[MACE-MPA-0 (machine-learned potential)] WSi in P2₁3: longitudinal acoustic velocity (polycrystalline average) = 5.298 km/s, polycrystalline transverse sound velocity = 2.469 km/s, elastic Debye temperature θD = 338.1 K
[r²SCAN] Ti₃Al in Pm3̄n: longitudinal acoustic velocity (polycrystalline average) = 6.768 km/s, polycrystalline transverse sound velocity = 3.692 km/s, elastic Debye temperature θD = 480.0 K; vs experimental value: Ti3Al (P63/mmc): Debye temperature 495 K (polycrystal, calorimetric, specific heat)
[MACE-MPA-0 (machine-learned potential)] SrCaOsH₆ in F4̄3m: longitudinal acoustic velocity (polycrystalline average) = 4.661 km/s, polycrystalline transverse sound velocity = 2.749 km/s, elastic Debye temperature θD = 400.3 K
[PET-OMat-S (machine-learned potential)] Sr₂UMgO₆ in Fm3̄m: longitudinal acoustic velocity (polycrystalline average) = 5.444 km/s, polycrystalline transverse sound velocity = 2.985 km/s, elastic Debye temperature θD = 408.4 K